formula & symmetry & case & functional & remark & result & measured \\
\hline
cubic CaTiO3 & Pm-3m & - & r2SCAN & - & longitudinal wave speed cL in a polycrystal 9.415 km/s; polycrystalline transverse sound velocity 5.430 km/s; Debye temperature from elastic constants 796.7 K & CaTiO3 (orthorhombic, Pnma): longitudinal speed of sound 8.84 km/s (polycrystal); CaTiO3 (perovskite, Pnma): transverse speed of sound 5.07 km/s (isotropic aggregate value), Debye temperature 750 K (from elastic constants, from room-temperature mean sound velocity) \\
MoReS4 & Pmma & - & rev-vdW-DF2 & - & average volume per atom 17.6 A^3/atom & - \\
Sc3In2AlN6 (1 0 0) & C2/m & 20.3 Å film & PBE & - & surface energy 0.74 J/m² & - \\
InGaCuO4 & R3m & V(O)^0 (next to 1 Ga), 28-atom cell & r2SCAN & doubtful & density of states N(E) averaged over approximately EF ± 0.4 eV 0.249 states/eV per atom; spin polarization around the Fermi energy -75.26 % & - \\
ZrHfO4 & Cmmm & - & LDA & - & calculated band gap Eg 3.62 eV & - \\
BaSrCa2Ti4O12 & I4/mmm & - & SevenNet-0+D3(BJ) (machine-learned potential) & - & highest Γ-point phonon frequency of the simulation cell 841.2 cm⁻¹ & - \\
V4ON3 & Pm-3m & - & PBEsol & - & calculated band gap Eg 0.00 eV & - \\
Si3C & P3m1 & H(i)^0, 36-atom cell & PBEsol & doubtful: a reported test of magnetic order or of stability may not show what is said of it & largest displacement magnitude among host-lattice atoms 1.076 Å & - \\
tetragonal SnP (1 0 0) & - & 11.6 Å film & PBE & - & surface energy 0.51 J/m² & - \\
cuprite-type Ag2O (1 1 1) & - & 5.4 Å film & LDA & doubtful: it includes the strain energy of another functional's geometry & surface energy 0.79 J/m² & - \\
orthorhombic Ta3N5 (0 0 1) & - & 15.5 Å film & PBE & - & ionisation energy 4.80 eV & Ta3N5 (orthorhombic, Cmcm): ionisation energy 6.2 eV (nanostructure, UPS) \\
Li2TeO3 & C2/c & two-dimensional crystal, 1 layer & PBE+D3(BJ) & - & electron affinity (EA) 1.53 eV & - \\
MgZnSiGeO6 & R3 & - & PBE & - & formation enthalpy -2.11 eV per atom & - \\
GeBiSbTe4 & - & two-dimensional crystal & PBEsol & doubtful & ionisation energy 5.15 eV & - \\
SrNi2As2 & I4/mmm & - & PBE & - & formation enthalpy -0.67 eV per atom & - \\
chalcopyrite AgGaSe2 (1 1 0) & I-42d & 6.3 Å film & PBEsol & - & surface energy 0.33 J/m² & - \\
Zn2SSe (11-20) & R3m & 5.9 Å film & WC & doubtful: it includes the strain energy of another functional's geometry & surface energy 0.55 J/m² & - \\
NbVSn2O8 & Immm & - & LAK & doubtful: it includes the strain energy of another functional's geometry & enthalpy of mixing ΔH_mix from the Immm end members VSn3O8 and Nb3VO8 -40.23 meV per atom & - \\
MnP-type NiSi (1 0 0) & Pnma & 10.3 Å film & AM05 & - & E_vac − EF 4.67 eV & NiSi (Pnma): work function 4.82 eV \\
WS3 & P4/ncc & - & rev-vdW-DF2 & - & formation enthalpy -0.41 eV per atom & - \\
ZnGeN2 (10-10) & R-3m & 4.3 Å film & PBE & - & mean NN distance 1.903 Å; slab thickness between the outermost nuclei 5.174 Å; min. internuclear distance 1.806 Å & - \\
Pt3Se2Te4 & Cm & - & PBE & - & min. internuclear distance 2.593 Å & - \\
TiAgAl2 & P4/mmm & - & EAM (force field) & doubtful: it relaxed to a cell whose proportions differ from the given one's by over 8% & lowest optical phonon frequency at Γ (imaginary shown as negative) 75.82 cm⁻¹ & - \\
brucite MgH2O2 & P-3m1 & sheet, 2 layers & PET-MAD-S 1.6+D3(BJ) (machine-learned potential) & - & cleavage energy 0.62 J/m² & - \\